- YGa (Cmcm, no. 63): SevenNet-l3i5 (machine-learned potential) volume per atom 24.2 Å³ per atom [lab value: volume 23.79 Å³/atom (diffraction)]
- HfMoTi2Si4 (Pm, no. 6): PBEsol lowest zone-centre optic mode frequency (negative when imaginary) 135.3 1/cm
- LiRh2Si (Fm-3m, no. 225): rev-vdW-DF2 DOS within ~0.2 eV of EF 0.244 states/eV per atom, mean Fermi velocity ⟨vF⟩ 8.877 10⁵ m/s
- B2 YCu: PBEsol B0 78 GPa [lab value: bulk modulus 70.5 GPa (single crystal, from single-crystal elastic constants)]
- CsLi2Cl2I (P21/m, no. 11): r2SCAN ρ_calc 3.007 g/cm3, average nearest-neighbor distance ⟨dNN⟩ 2.569 Å, lattice constant a 7.654 Å, unit-cell parameter b 6.045 Å, c 8.580 Å, conventional unit-cell parameter β 106.6 deg
- Ruddlesden-Popper Sr3Fe2O6 (I4/mmm), +3% shear strain between [001] and [110]: PBEsol (remark: not the ground state) lowest zone-centre optic mode frequency (negative when imaginary) 87.86 1/cm
- Ba4Pd4Te3Se (Imm2, no. 44): GAM enthalpy of formation -0.96 eV atom⁻¹
- tellurium dioxide (TeO2) (Fdd2, no. 43): HSE06 calculated lowest direct bandgap 5.181 eV [lab value: TeO2 (alpha-TeO2 (paratellurite), P41212): smallest direct gap 3.79 eV (powder, diffuse reflectance spectroscopy)]